DFT results

When unstrained In (A6, I4/mmm) is measured, the resistivity is 8.37 μΩ cm. When indium (space group I4/mmm) (+1% [100] uniaxial strain) is calculated with PBEsol, the bulk resistivity at room temperature is 7.7 micro-ohm cm.
We ran PBEsol on BaGe (space group Cmcm) (on the lattice of BaSi) (remark: doubtful) and found that its bulk resistivity at room temperature is 64.7 micro-ohm cm.
In the lab, unstrained K (Im-3m) shows a resistivity of 7.19 μΩ cm (293 K). When bcc potassium metal (+1% [110] uniaxial strain) is calculated with r2SCAN, the bulk resistivity at room temperature is 3.4 micro-ohm cm.
We ran PBEsol on molybdenum phosphide (space group P$\bar{6}$m2) (at 6 GPa) and found that its bulk resistivity at room temperature is 9.4 micro-ohm cm.
As measured, unstrained NaAlSi (anti-PbFCl type, tetragonal, P4/nmm) has a resistivity of 900 μΩ cm (single crystal, in the basal plane, 300 K, four-terminal resistivity). When NaAlSi (space group P4/nmm) (biaxially strained by +1% in the (001) plane) is calculated with PBEsol (remark: doubtful), the bulk resistivity at room temperature is 91.9 micro-ohm cm.
In experiments on Nb (Im-3m), the resistivity is 12.5 μΩ cm (273.15 K, high purity). When niobium metal is calculated with r2SCAN, the bulk resistivity at room temperature is 19.4 micro-ohm cm.
Experimentally, CaSi (Cmcm) has a resistivity of 61.8 μΩ cm (CrB type, 300 K, four-point van der Pauw). When CrB-type CaSi (space group Cmcm) is calculated with PBEsol, the bulk resistivity at room temperature is 32.3 micro-ohm cm.
We ran PBEsol on TiCd (space group P4/nmm) (+3% (001) biaxial strain, out-of-plane dimension fixed) and found that its bulk resistivity at room temperature is 30.8 micro-ohm cm.